Crystal; Symmetry; Case; experimental value; Theory; Remark; Result
GeSi₂O₆; C222, orthorhombic; +1% axial strain along [100] at fixed cross-section; -; GLLB-SC; -; me* 0.59 m_e
TiNiSi-type MnNiGe; -; +3.6% uniaxial strain parallel to [010]; -; PBE; doubtful; tension-positive uniaxial stress 3.853 GPa
orthorhombic La₂Ti₂O₇; Cmc2₁, orthorhombic; ε_biax = +3% in the (001) plane; -; PBEsol; doubtful; hole effective mass mh* harmonically averaged over directions 1.105 m_e
GaAl₂PAs₂; P3m1, trigonal; -; -; PBE; doubtful; static dielectric constant ε0 12
InGaAl₂O₆; Cm, monoclinic; ε_biax = +3% in the (010) plane; -; PBEsol; -; me* 0.28 m_e
NaCrSe₂; R3̄m, rhombohedral; -; volume = 20.50 Å³/atom (300 K, diffraction); PBEsol+U; -; mean atomic volume 21 Å³ per atom
HgZnSeTe; R3m, rhombohedral; -2% uniaxial strain parallel to [0001]; -; Stillinger-Weber (force field); -; mean atomic volume 28 Å³ per atom
W₂IrPt; Pmm2, orthorhombic; +1% uniaxial strain parallel to [010]; -; r2SCAN; -; mean atomic volume 15 Å³ per atom
PdIrGeSi; Pm; -; -; PBE; -; mean atomic volume 16 Å³ per atom
AgTaO₃; R3̄c, rhombohedral; +4.5% uniaxial strain parallel to [11̄00]; -; SevenNet-0 (machine-learned potential); -; "energy relative to the unstrained structure 5.943 meV per atom; tension-positive uniaxial stress 5.101 GPa"
Nb₄Te₃; R3̄m, rhombohedral; -; -; LDA; -; mean atomic volume 20 Å³ per atom
RhCu; Cm, monoclinic; -; -; PBE; -; "N(E) within ~0.4 eV of EF 1.066 states/eV per atom; relative energy vs. P6̄m2 ordering -35.81 meV per atom"
TiTaC₂; R3m, rhombohedral; -; -; PBE; -; "length of lattice vector a 3.386 Å; unit cell dimension c 16.55 Å; crystallographic density Dx 7.665 g/cm3; average nearest-neighbor distance ⟨dNN⟩ 2.064 Å"
PbTiO₂Te; P4mm, tetragonal; -; -; SevenNet-l3i5 (machine-learned potential); -; bulk elastic modulus 67 GPa
zinc-blende SnC; -; -; -; rev-vdW-DF2; -; formation energy per atom 0.7 eV atom⁻¹
Ni₃Fe; P6̄m2, hexagonal; -; -; PBE; -; calculated electronic band gap 0.0 eV
RbLiTaNbO₆; R3m, rhombohedral; -; -; MACE-MPA-0 (machine-learned potential); -; bulk elastic modulus 110 GPa
GaAlAsSb; P3m1, trigonal; -; -; r2SCAN; -; hole effective mass mh* harmonically averaged over directions 0.153 m_e
Sn₃V₂O₈; -; isolated sheet; -; revPBE; -; valence band maximum below the vacuum level 5.5 eV
InGa₂As₃; Imm2, orthorhombic; -; -; HSEsol; -; calculated electronic band gap 0.8 eV
delta-MoN; P63mc; -1.5% uniaxial strain along [0001]; -; PET-OMAD-S (machine-learned potential); -; "energy relative to the unstrained structure 3.307 meV per atom; tension-positive uniaxial stress -7.467 GPa"
GaBNSb; Pmn2₁, orthorhombic; -; -; r2SCAN; -; mean atomic volume 15 Å³ per atom
WSTe; R3m, rhombohedral; -; -; PBE+D3(BJ); -; calculated electronic band gap 0.5 eV
TiPt₂NiSi₄; Pm, monoclinic; ε_biax = +2.4% in the (010) plane; -; PBEsol; -; mean atomic volume 15 Å³ per atom